EAM (force field) run on Pd3Ti2Mg (P4/mmm, No. 123) (remark: doubtful: it relaxed to a cell whose proportions differ from the given one's by over 8%) finished: elastic stiffness coefficient c44 = 48.83 GPa, Poisson's ratio (Voigt–Reuss–Hill average) = 0.371, speed of sound (longitudinal, polycrystalline) = 4.588 km s⁻¹, transverse acoustic velocity v_T in polycrystalline form = 2.079 km s⁻¹, Debye characteristic temperature from elastic data = 270.6 K
r²SCAN run on alpha-cristobalite SiO2 (P41212, No. 92) finished: mean atomic volume = 14.4 Å³/atom; vs experiment: volume 14.35 Å³/atom (diffraction)
r²SCAN run on Al2RuCo3 (P4mm, No. 99) finished: mean atomic volume = 12.1 Å³/atom
r²SCAN+D3(BJ) run on PtTe (R-3m, No. 166) (remark: without LO-TO splitting) finished: maximum zone-center phonon frequency (no LO-TO splitting) = 178 cm^-1; vs experiment: PtTe (R-3m): highest zone-centre phonon 185.1 cm⁻¹ (film, Raman)
PET-OMat-S (machine-learned potential) run on NiGe2 (Pnnm) finished: mean atomic volume = 15.8 Å³/atom
LDA run on AuS (C2/m, No. 12), -2.25% equibiaxial strain in (100) (remark: doubtful: it relaxed to a cell whose proportions differ from the given one's by over 8%) finished: mean atomic volume = 19.0 Å³/atom
r²SCAN run on In3Hg2Cu3Te8 (P-4, No. 81) finished: ΔH_f = -0.32 eV atom⁻¹
GFN1-xTB (tight binding) run on Ga4P2AsSb (P3m1), +2% uniaxial strain along [1-100] (remark: without LO-TO splitting) finished: maximum zone-center phonon frequency (no LO-TO splitting) = 329 cm^-1